DFT results

PBEsol run on Ge3Si in P3m1 (remark: without LO-TO splitting) finished: highest phonon wavenumber at q = 0 (without LO–TO splitting) = 397 1/cm
r2SCAN run on wurtzite BeO in P63mc, -1% biaxial strain in the (0001) plane finished: mean atomic volume = 6.9 Å³ per atom [experimental value: unstrained BeO (P63mc): volume 6.90 Å³/atom (diffraction)]
r2SCAN+D4 run on CdMg₄S₃Se₂ in R3m finished: E_form = -1.44 eV/atom
PET-MAD-S 1.6 (machine-learned potential) run on In₂AlSbAs₂ in Imm2 (remark: without LO-TO splitting) finished: highest phonon wavenumber at q = 0 (without LO–TO splitting) = 330 1/cm
r2SCAN run on WGeSi in C2/m finished: cell parameter a = 12.66 Å, unit cell dimension b = 3.270 Å, cell parameter along the c axis = 8.632 Å, density = 11.06 g/cm3, mean nearest-neighbour (NN) spacing = 2.610 Å, β (conventional cell) = 106.9 °
MACE-MPA-0 (machine-learned potential) run on cinnabar-type HgSe in P3121, +3% biaxial strain in the (10-10) plane finished: strain energy per atom = 1.517 meV per atom, average of the two in-plane principal stresses (tension taken as positive) = 0.365 GPa
PET-OMat-S (machine-learned potential) run on Ru4GeSi3 in R3, +3% biaxial strain in the (11-20) plane finished: mean atomic volume = 14.1 Å³ per atom
PBE+rVV10L run on WTiSe₂Te₂ in P6̄m2 finished: calculated band gap = 0.00 eV
PBE run on Zn₅SeTe₄ in Imm2, +2.25% (001) biaxial strain, out-of-plane dimension fixed finished: calculated band gap = 0.89 eV
PBE run on ZrTiSe₄ in I4̄m2, ε_[100] = +3%, uniaxial (remark: doubtful) finished: D(E) averaged from about 0.2 eV below to about 0.2 eV above EF = 0.213 states/eV per atom
PBE run on InGaAl2Sb4 in P-4m2 finished: density = 4.770 g/cm3, mean nearest-neighbour (NN) spacing = 2.720 Å, cell parameter a = 4.471 Å, cell parameter along the c axis = 12.63 Å, ⟨dNN⟩ (Sb site, 4-fold coordination) = 2.738 Å
PBE run on SnGe3Si2N8 in Pm, +3% shear strain between [010] and [001] finished: effective mass of electrons = 0.29 m0
PBE+D3(BJ) run on WMoO₄ in P6̄m2 finished: cell parameter a = 2.817 Å, cell parameter along the c axis = 10.00 Å, density = 8.307 g/cm3, mean nearest-neighbour (NN) spacing = 2.039 Å, shortest center-to-vertex distance in the Mo coordination polyhedron = 2.034 Å, maximum first-shell Mo–neighbour separation r_max = 2.034 Å
PET-MAD-S 1.6 (machine-learned potential) run on anti-CdCl2-type Cs₂O, +2.4% (0001) biaxial strain (remark: doubtful: it relaxed to a cell whose proportions differ from the given one's by over 8%) finished: lowest Γ-point phonon frequency excluding acoustic modes (imaginary reported as negative) = 55.58 1/cm
PET-MAD-S 1.6 (machine-learned potential) run on NbHfSiGe in Pmmm finished: E_form = -0.34 eV/atom
PBE+D3(BJ) run on beta-Sn3N4 in P63/m (remark: doubtful: it includes the strain energy of another functional's geometry) finished: E_form = 0.23 eV/atom
AM05 run on LaYAl₂O₆ in I4̄2m, -1.5% (001) biaxial strain finished: effective mass of electrons = 0.60 m0
PBEsol run on AsB₃O₆ in C2, +3% axial strain along [001] at fixed cross-section finished: effective mass of electrons = 1.43 m0
rev-vdW-DF2 run on WMo₃Se₆Te₂ in P3m1, ε_[11̄00] = -2%, uniaxial finished: cell parameter a = 3.312 Å, cell parameter along the c axis = 26.70 Å, density = 7.765 g/cm3, mean nearest-neighbour (NN) spacing = 2.562 Å, shortest center-to-vertex distance in the Se coordination polyhedron = 2.526 Å, maximum first-shell Se–neighbour separation r_max = 2.558 Å
PBEsol run on Ti2HfO5 in Cm, -1.2% biaxial strain in the (001) plane finished: mean atomic volume = 11.4 Å³ per atom
PBEsol run on SrIn₂Si₂ in P4mm finished: mean atomic volume = 29.0 Å³ per atom
HSE06 run on GaAl3O6 in R3 finished: calculated min. direct gap = 6.787 eV [experimental value: GaAl3O6 (alloy, R-3c): band gap 7.88 eV (film, XPS energy-loss onset)]
PBEsol run on Cd₂ZnS₃ in P3m1 finished: mh* (harmonic average over directions) = 0.315 m0
PBE run on HfCoSi₂ in Pmmm finished: D(E) averaged from about 0.2 eV below to about 0.2 eV above EF = 0.596 states/eV per atom, average Fermi velocity = 3.929 10⁵ m/s